First-principles data

rev-vdW-DF2 gives PbSiCSn (P3m1) (at 0.5 GPa) (remark: doubtful) an electronic density of states near the Fermi level (within about 0.2 eV) of 0.310 states/eV per atom.
GGA-PBEsol predicts that C15 NaAu2 has a bulk modulus B of 87 GPa.
GGA-PBE predicts that PdPtCo2 (Pmmm) (ferromagnetic) has a cell volume per atom of 13.4 Å³ per atom.
PET-MAD-S 1.6 (machine-learned potential) gives CuLuPF (R3m) a formation energy of -1.89 eV/atom.
rVV10 gives Ga2NP (P-3m1) (at 1.5 GPa) an electronic density of states near the Fermi level (within about 0.2 eV) of 0.257 states/eV per atom.
rev-vdW-DF2 predicts that Pb3Si3N8 (P-6) (remark: doubtful: the gap is so narrow that the bands may be crossed or inverted) has a theoretical E_g (direct) of 0.128 eV.
HSE06@PBE gives CdZnS2 (R3m) (+1.12% shear strain between [11-20] and [1-100]) a theoretical E_g (direct) of 2.189 eV.
HSE06@PBE predicts that ordered Cd0.5Zn0.5F2 (Cmmm) (at 6 GPa) has a theoretical band-gap energy of 5.36 eV.
GGA-PBEsol gives a 2D sheet of gallium selenide a CBM depth below vacuum of 3.90 eV.
GFN1-xTB (tight binding) predicts that Ga4N3P (P3m1) (-4.5% biaxial strain in the (10-10) plane) has a cell volume per atom of 14.7 Å³ per atom.
GGA-PBEsol predicts that SnSi3C2Ge2 (Cm) (uniaxial [001] strain of +2%) has a cell volume per atom of 16.7 Å³ per atom.
LDA gives V3Al3N8 (P-6) (sheared by +2.25% between the [1-100] and [0001] axes) (remark: doubtful) an electronic density of states near the Fermi level (within about 0.4 eV) of 0.166 states/eV per atom.
GGA-PBE gives Tm2FeB4 (Ibam) a cell volume per atom of 14.4 Å³ per atom.
r²SCAN predicts that RuTiO3 (R3c) (at 7.5 GPa) has a volumetric strain of -2.958 %.
r²SCAN predicts that sodium germanate (Cmc21) (at 10 GPa) has a hole effective mass m_h* harmonically averaged over directions of 3.119 m₀.
LDA predicts that Ni3Pd3FeMn (P-4m2) (+1% strain along [110], no Poisson relaxation) has a net magnetic moment μ of 1.18 μB/atom.
GGA-PBEsol gives ordered Hf0.25Ti0.75O2 (Cmmm) a cell volume per atom of 10.9 Å³ per atom.
r²SCAN gives ordered Mg0.5Zn0.5O (R-3m) a cell volume per atom of 9.5 Å³ per atom.
LDA predicts that HfZrO4 (I41/a) (remark: doubtful: it includes the strain energy of another functional's geometry) has an energy per atom referenced to the C2/m structure of -43.81 meV per atom.
rSCAN predicts that Ru (Fm-3m) has an electronic density of states near the Fermi level (within about 0.2 eV) of 1.014 states/eV per atom and an average Fermi velocity of 7.208 10⁵ m/s.
optB86b-vdW gives ordered AlTe0.5Se0.5 (R3m) a cell volume per atom of 28.1 Å³ per atom.
PET-OMAD-S (machine-learned potential) predicts that TaW2MoP4 (Cm) (+0.8% biaxial strain in the (001) plane) has a cell volume per atom of 14.6 Å³ per atom.
GGA-PBE predicts that LuCoGa5 (P4/mmm) has a density ρ of 8.134 g/cm³, an average nearest-neighbour interatomic distance of 2.606 Å, a cell length a of 4.197 Å, a unit-cell edge length c of 6.752 Å and an average Lu-site bond length (12 nearest neighbors) of 2.959 Å. Measurements on LuCoGa5 (P4/mmm) find a = 4.184, c = 6.718 Å (HoCoGa5-type tetragonal, single crystal).
LDA gives ordered Ge0.75Si0.25 (P3m1) a frequency of the lowest Γ-point optical mode (negative values denote imaginary frequencies) of 53.33 cm⁻¹.
GGA-PBE gives a sheet of PbCl2 a mean in-plane stiffness (2D Young's modulus) of 16.23 N/m.
HSE06@PBE gives AlCd2AgS4 (Pmn21) (biaxially strained by +3% in the (001) plane) a theoretical band-gap energy of 2.56 eV.
rev-vdW-DF2 gives As2IrCoO6 (P4mm) an electronic density of states near the Fermi level (within about 0.2 eV) of 0.509 states/eV per atom, a spin polarization ratio near the Fermi energy of -9.79 % and a highest spin magnetic moment among all atomic sites of 1.145 Bohr magnetons.
HSE06@PBE predicts that fluorite calcium fluoride (biaxially strained by -1% in the (001) plane) has a theoretical E_g (direct) of 9.537 eV. Measurements on unstrained CaF2 (fluorite, Fm-3m) find a smallest direct gap of 11.7 eV (single crystal, Γ15-Γ1 interband transition, above exciton peak, reflection spectra).
rev-vdW-DF2 gives rock-salt zirconium nitride an electronic density of states near the Fermi level (within about 0.2 eV) of 0.339 states/eV per atom and an average Fermi velocity of 10.05 10⁵ m/s.
HSE06@PBE gives HgAgAsS3 (Cc) a theoretical band-gap energy of 2.06 eV. Experimentally, HgAgAsS3 (Cc) has a band gap of 1.9 eV (powder).
LDA gives double perovskite strontium magnesium tungstate (I4/m) (biaxially strained by -1.2% in the (001) plane) an average electron effective mass of 1.18 m₀.
GW (G0W0 from PBEsol) gives Sc2Ge2Se5 (P-3m1) a theoretical E_g (direct) of 1.070 eV.